First-principles data

- B2 cobalt aluminide: RPBE (remark: without LO-TO splitting) highest optical phonon frequency at Γ 320 cm-1
- ordered In0.5Al0.5Sb in P3m1: r²SCAN (remark: without LO-TO splitting) highest optical phonon frequency at Γ 310 cm-1
- wurtzite mercuric telluride: r²SCAN (remark: without LO-TO splitting) highest optical phonon frequency at Γ 134 cm-1 [expt.: HgTe (zinc blende, F-43m): highest zone-centre phonon 116 cm⁻¹ (film, 1.5 K, resonant Raman scattering)]
- SnSrTi2O6 in P4mm: GGA-PBEsol (remark: without LO-TO splitting) highest optical phonon frequency at Γ 798 cm-1
- Lu2CoAl8 in P4/mmm: PET-OMat-S (machine-learned potential) (remark: without LO-TO splitting) highest optical phonon frequency at Γ 373 cm-1
- ordered AlSe0.5S0.5, ultrathin sheet: GGA-PBEsol (remark: without LO-TO splitting) highest optical phonon frequency at Γ 486 cm-1
- WPt in P4/mmm, -4.5% uniaxial strain along [110]: PET-OMat-S (machine-learned potential) (remark: without LO-TO splitting) highest optical phonon frequency at Γ 161 cm-1
- alpha-nickel monosulfide, +1.2% biaxial strain in the (0001) plane: MACE-MPA-0 (machine-learned potential) (remark: without LO-TO splitting) highest optical phonon frequency at Γ 260 cm-1 [expt.: unstrained NiS (R3m): highest zone-centre phonon 370 cm⁻¹ (Raman)]